With rVV10, we obtain for rhombohedral CoCu₅Sn₆ (R-3) a density of states within about 0.4 eV of the Fermi level of 0.459 states/eV per atom.
With MS-PBEl, we obtain for monoclinic GePt₁₂Si₃ (Cm) (remark: doubtful: it includes the strain energy of another functional's geometry) a formation energy of -0.46 eV/atom.
With PBEsol0, we obtain for substitutional Ag on the Si site (Ag(Si)) (site 1 of 2) in 4H-silicon carbide (doped with 6.25% silver) a calculated gap between filled and empty levels of 0.000 eV.
With DFT (r2SCAN), we obtain for the trigonal CoNi₂Si₃V₃(11-20) surface (P3m1) (slab thickness = 3.7 Å) (remark: doubtful) a net magnetic moment of 0.24 μB/atom.
With DFT (PBEsol), we obtain for the tetragonal CuGe₂SrZn(100) surface (P4/nmm) (slab thickness = 8.6 Å) a surface energy of 0.93 J/m2.
Calculations on a neutral missing As atom (v(As)) in orthorhombic AsCaMgPSr (Cmc2₁) (60-atom simulation cell, with respect to the elemental phases) with DFT (PBEsol) yield a formation energy of 3.80 eV.
Calculations on neutral antisite Te on the Zn sublattice (Te(Zn)) (next to 2 Se and 2 Te) in orthorhombic SSeTe₂Zn₄ (Pmm2) (32-atom supercell) with r2SCAN+D4 yield a calculated widest gap near the Fermi level of 0.273 eV and a calculated gap between filled and empty levels of 0.273 eV.
With hybrid DFT (HSE06), we obtain for the chalcopyrite MgSb₂Sn(110) surface (slab thickness = 6.9 Å) a mean distance to the nearest neighbour of 2.786 Å, a distance between the film's outermost nuclei of 5.357 Å and a shortest distance between two atoms of 2.706 Å.
With MS-B86bl, we obtain for tetragonal Al₂GaZr (P4/mmm) a density of states within about 0.4 eV of the Fermi level of 0.439 states/eV per atom.
With rVV10, we obtain for a neutral missing B atom (Va(B)) in monoclinic B₂F₈V (C2/m) (33-atom supercell) a net spin moment of the cell of 6 μB and a largest spin moment on one atom of 2.212 μB.
With DFT (r2SCAN), we obtain for orthorhombic Ge₃Si (Cmcm) a lattice constant a of 7.945 Å, a lattice constant b of 11.21 Å and a lattice constant c of 3.966 Å.
With DFT (r2SCAN), we obtain for Zn substituting for Ag (site 3 of 4) in Ag2WO4 (Pnnm) (1 in 16) a lattice constant a of 6.223 Å, a lattice constant b of 10.08 Å, a lattice constant c of 11.90 Å, a mean distance from the doped site to its 2 nearest neighbours of 1.993 Å and a change in volume per atom of -1.445 %.
With PBEsol+D3(BJ), we obtain for neutral Li in an interstitial position (Liᵢ) in monoclinic CaO₄Sb₂ (C2/m) (28-atom supercell) a net spin moment of the cell of 0.999 μB and a largest spin moment on one atom of 0.235 μB.
Calculations on SrScAgSSe2 (Cmcm) with DFT (r2SCAN) yield a formation energy of -1.66 eV/atom.
With WC, we obtain for rhombohedral O₂PdRh (R-3m) a calculated band gap of 0.00 eV. Measurements on it find a band gap of 0 eV (metallic, no gap).
With DFT (r2SCAN), we obtain for monoclinic F₈NiPd₂ (C2/m) (remark: not the ground state) a shortest distance between two atoms of 1.918 Å.